Task: estimate the PET-MAD-S 1.6 (machine-learned potential) result for AuCoSe2 (P63/mmc).
Answer: volume 19.4 A^3/atom

Task: estimate the DFT (PBEsol) result for L12 TiCo3 (Pm-3m) (-0.75% biaxial strain in the (001) plane) (remark: doubtful: the cells may be in different spin or electronic states, so their differences needn't come from the stated change).
Answer: volume 11.0 A^3/atom
In the lab, unstrained TiCo3 (Pm-3m) shows a volume of 11.38 Å³/atom (diffraction).

Task: estimate the DFT (PBEsol) result for antifluorite Li2O.
Answer: volume 8.0 A^3/atom
Experimentally, it has a volume of 8.19 Å³/atom (diffraction).

Q: What does DFT (LDA) give for 2H-MoTe2 (P63/mmc) (-0.5% uniaxial strain along [0001])?
A: The volume is 23.6 A^3/atom.
In the lab, unstrained MoTe2 (P63/mmc) shows a volume of 24.96 Å³/atom (diffraction).